DFT results

Calculations on Si2H2Cl4 (P21/c) (4 GPa) with HSE06+D3 yield a calculated bandgap of 5.63 eV. With r2SCAN+rVV10, we obtain for InBi (indium bismuthide) (P42/mnm) a calculated bandgap of 0.00 eV. Calculations on Ag2Cu2AlInGa2Se4Te4 (C2) (-1% biaxial strain in the (100) plane) with HSE06 yield a calculated bandgap of 1.20 eV. Calculations on AgAlS2 (silver aluminium sulfide) (R3m) with HSEsol yield a calculated bandgap of 2.62 eV. In the lab, AgAlS2 (I-42d) shows a band gap of 3.13 eV (single crystal, room-temperature gap). With r²SCAN, we obtain for ScSbS (P4/nmm) (on the lattice of ScAsS) a calculated bandgap of 0.00 eV. Calculations on Ni2CuIn4 (R-3m) (constrained to the Ni2CuSn4 lattice) with HSE06 yield a calculated bandgap of 0.00 eV. Calculations on ordered Cd0.2Hg0.2Zn0.6Se (Imm2) with r²SCAN yield a calculated bandgap of 0.93 eV. With r²SCAN, we obtain for In4Cd3 (R-3m) (3 GPa) a calculated bandgap of 0.00 eV. Calculations on alpha-mercuric sulfide ((11-20) in-plane biaxial strain of -1.5%) with rMS-RPBEl yield a calculated bandgap of 1.86 eV. In the lab, unstrained HgS (hexagonal, P3121) shows a band gap of 2.0 eV (300 K). Calculations on NiTe2 (nickel ditelluride) (R-3m) with r2SCAN-L yield a calculated bandgap of 0.00 eV. As measured, NiTe2 (P-3m1) has a band gap of 0 eV (a metal, no gap). Calculations on CsHTe (P21/m) (at 1 GPa) with HSE06 yield a calculated bandgap of 2.62 eV. Calculations on MnRhCl6 (C2) (120° spiral magnetic order) with HSE06 yield a calculated bandgap of 1.39 eV. Calculations on LiNbO3-type ZnSnO3 (R3c) (+1.2% uniaxial strain along [1-100]) with DSH yield a calculated bandgap of 3.97 eV. When unstrained ZnSnO3 (R3c) is measured, the band gap is 3.4 eV. Calculations on MoZrSnSe6 (P312) with vdW-DF-cx yield a calculated bandgap of 0.00 eV. With HSE06+D3(BJ), we obtain for C21H12OTe2 (P2/c) (remark: doubtful: the cells may differ in a second way, such as a distortion that only some of them made, so their differences needn't come from the stated change) a calculated bandgap of 1.35 eV. Calculations on ordered PbS0.25Se0.25Te0.5 (I4/mmm) with HSE06 yield a calculated bandgap of 0.70 eV. With HSE06, we obtain for Nb2AlC (P63/mmc) (on the lattice of Zr2AlC) a calculated bandgap of 0.00 eV. Measurements on unstrained Nb2AlC (P63/mmc) find a band gap of 0 eV (a metal, no gap). Calculations on Mo2Ga2C (P63/mmc) ([0001] axis strained by +1.6%, remaining dimensions unchanged) with LDA yield a calculated bandgap of 0.00 eV. In experiments on unstrained Mo2Ga2C (P63/mmc), the band gap is 0 eV (metallic, no gap). With HSE06, we obtain for antiperovskite Ti3InN (+2% (001) biaxial strain, out-of-plane dimension fixed) a calculated bandgap of 0.00 eV. With GGA-PBEsol, we obtain for MoCo2Pt (I4/mmm) a calculated bandgap of 0.00 eV. Calculations on Ca2CrN3 (P-1) with LDA yield a calculated bandgap of 0.62 eV. With HSE06, we obtain for RhNi7 (Fm-3m) ((001) in-plane biaxial strain of -0.8%) a calculated bandgap of 0.00 eV. Calculations on PbSnSe2 (Amm2) with v2-sregTM yield a calculated bandgap of 0.58 eV. Calculations on Y5NiSe4 (I4/m) ((001) in-plane biaxial strain of +1.6%) with HISS yield a calculated bandgap of 0.00 eV.